PBEsol gives Fe2Co3Pt3 [Fmmm, No. 69] a cell volume per atom of 12.6 Å3/atom. MACE-MPA-0+D3(BJ) (machine-learned potential) predicts that CdSc2SnO6 [P-3m1, No. 164] has a cell volume per atom of 13.2 Å3/atom. PBEsol gives GaAlN2 [Pm] (+1.5% biaxial strain in the (100) plane) a cell volume per atom of 9.1 Å3/atom. PBE predicts that IrPtSi2 [P21/m] (+1.5% biaxial strain in the (001) plane) has a cell volume per atom of 15.2 Å3/atom. PBEsol predicts that ordered Zn0.5Cd0.5SiO3 [Cm, No. 8] ((010) in-plane biaxial strain of +0.75%) has a cell volume per atom of 9.7 Å3/atom. In experiments on unstrained SiO2 (P41212), the volume is 14.36 Å³/atom (301 K, diffraction). PBE predicts that α-cristobalite SiO2 (-1% uniaxial strain parallel to [110]) has a cell volume per atom of 15.2 Å3/atom. PET-OMat-S (machine-learned potential) gives CoNiCu [I4mm, No. 107] (+1% uniaxial strain parallel to [110]) a cell volume per atom of 11.2 Å3/atom. LDA predicts that TiGe [P63/mmc] (started as NiAs type) has a cell volume per atom of 16.9 Å3/atom. PBEsol gives PtNiGeSi [Pm, No. 6] (5 GPa) a cell volume per atom of 13.6 Å3/atom. RPBE predicts that Fe2CoPd [P4/mmm, No. 123] (+0.8% uniaxial strain parallel to [100]) has a cell volume per atom of 13.2 Å3/atom. SevenNet-0 (machine-learned potential) gives WSiC2 [P-4m2] a cell volume per atom of 11.5 Å3/atom. MACE-MPA-0 (machine-learned potential) predicts that Ca2NdIn [Fm-3m, No. 225] has a cell volume per atom of 31.2 Å3/atom. PBE predicts that NiCoB2 [I-4m2, No. 119] has a cell volume per atom of 8.0 Å3/atom. Measurements on KLaTiO4 (P4/nmm) find a volume of 14.20 Å³/atom (298 K, diffraction). r2SCAN gives KLaTiO4 [P4/nmm] a cell volume per atom of 14.2 Å3/atom. PBE gives CuAu-ordered Ga2SbAs [P-4m2] a cell volume per atom of 27.1 Å3/atom. PBEsol predicts that ordered Si1.5Ge0.5C [Imm2, No. 44] has a cell volume per atom of 13.0 Å3/atom. SevenNet-0 (machine-learned potential) predicts that FeNi5O6 [C2/m] (+2% biaxial strain in the (001) plane) (remark: not the ground state) has a cell volume per atom of 9.8 Å3/atom. Measurements on unstrained InAs (F-43m) find a volume of 27.79 Å³/atom (diffraction). GFN1-xTB (tight binding) gives wurtzite InAs [P63mc] (-3% biaxial strain in the (0001) plane) a cell volume per atom of 27.1 Å3/atom. PBE predicts that Li2YTe2F [Cmmm, No. 65] has a cell volume per atom of 27.3 Å3/atom. PBE predicts that Ge5SiN8 [Pm] (+0.75% uniaxial strain along [010]) has a cell volume per atom of 12.4 Å3/atom. PBE predicts that ordered In0.75Ga0.25Te [I422, No. 97] ((001) in-plane biaxial strain of +4.5%) has a cell volume per atom of 34.3 Å3/atom. PBE predicts that Ti3N2O3 [Cmc2_1, No. 36] ((001) in-plane biaxial strain of +2.4%) has a cell volume per atom of 12.1 Å3/atom. rev-vdW-DF2 gives In2GaSb3 [Imm2, No. 44] a cell volume per atom of 34.3 Å3/atom. PBE gives ordered In0.75Ga0.125Al0.125N [Pm, No. 6] (9 GPa) a cell volume per atom of 14.0 Å3/atom.